According to DFT (r2SCAN), Bi4Ti3O12 (Aea2) has a volume per atom of 12.9 A^3/atom. In experiments on Bi4Ti3O12 (Fmmm), the volume is 12.97 Å³/atom (diffraction).

According to hybrid DFT (HSE06), Na2Si2S5 (Pbcn) has a volume per atom of 26.8 A^3/atom. Measurements on Na2Si2S5 (Cmcm) find a volume of 23.18 Å³/atom (diffraction).

At the r2SCANh level, tetragonal Al1 N1 O1 Zn1 (I4_1md) shows a volume per atom of 9.1 A^3/atom.

At the rev-vdW-DF2 level, Bi2Sb2C3H6Te5Cl2 (P-1) shows a volume per atom of 22.3 A^3/atom.

At the r2SCANh level, tetragonal B4 Rh2 Ru2 Sr1 (P-4) shows a volume per atom of 12.6 A^3/atom.

According to DFT (r2SCAN), monoclinic Ba4 Ca1 Nb2 O12 Ti1 (Cm) has a volume per atom of 14.3 A^3/atom.

At the DFT (r2SCAN) level, tetragonal C2 La2 N1 (I4_1/amd) shows a volume per atom of 17.6 A^3/atom.

At the DFT (r2SCAN) level, Rh2Sb (Pnma) shows a volume per atom of 16.1 A^3/atom. Experiment gives it a volume of 15.89 Å³/atom (diffraction).

According to DFT (r2SCAN), Sr2CaHf2Ta2O12 (P1) has a volume per atom of 13.4 A^3/atom.

At the r2SCAN+rVV10 level, triclinic nitrogen trifluoride (P-1) shows a volume per atom of 12.7 A^3/atom.

According to DFT (r2SCAN), monoclinic Al2 Ba3 Ga4 O12 Sr1 Te1 (Cm) has a volume per atom of 19.9 A^3/atom.

At the r2SCAN+rVV10 level, rhombohedral Cd1 I1 In1 Te1 (R3m) shows a volume per atom of 37.4 A^3/atom.

According to r2SCAN+rVV10, trigonal Br1 N3 Y4 (P3m1) has a volume per atom of 16.9 A^3/atom.

According to DFT (r2SCAN), rhombohedral F6 Mg1 Pt1 (R-3) has a volume per atom of 12.2 A^3/atom.

At the r2SCAN+rVV10 level, trigonal Se1 Te3 (P3m1) shows a volume per atom of 30.9 A^3/atom.

According to DFT (PBEsol), tetragonal Ag3 Ga1 In8 (P422) has a volume per atom of 22.0 A^3/atom.

According to DFT (r2SCAN), tetragonal As1 O5 Ta1 (P4/n) has a volume per atom of 12.4 A^3/atom.

According to HSE06+D3, SO2 (Aea2) has a volume per atom of 18.1 A^3/atom. In the lab, it shows a volume of 18.45 Å³/atom (143 K, diffraction).

According to DFT (r2SCAN), monoclinic Bi4 Ni2 O9 (P2_1/c) has a volume per atom of 12.9 A^3/atom.

At the DFT (r2SCAN) level, cubic Ga1 Li2 Pd1 (F-43m) shows a volume per atom of 13.8 A^3/atom.

According to DFT (r2SCAN), vaterite-type dysprosium borate (C2/c) has a volume per atom of 10.8 A^3/atom.

At the DFT (r2SCAN) level, triclinic Al7 O23 P5 (P1) shows a volume per atom of 14.9 A^3/atom.

At the r2SCAN+rVV10 level, hexagonal Cs1 Rh1 Te2 (P6_3/mmc) shows a volume per atom of 30.4 A^3/atom.

At the DFT (r2SCAN) level, hexagonal B1 Si1 (P6_3/mmc) shows a volume per atom of 10.3 A^3/atom.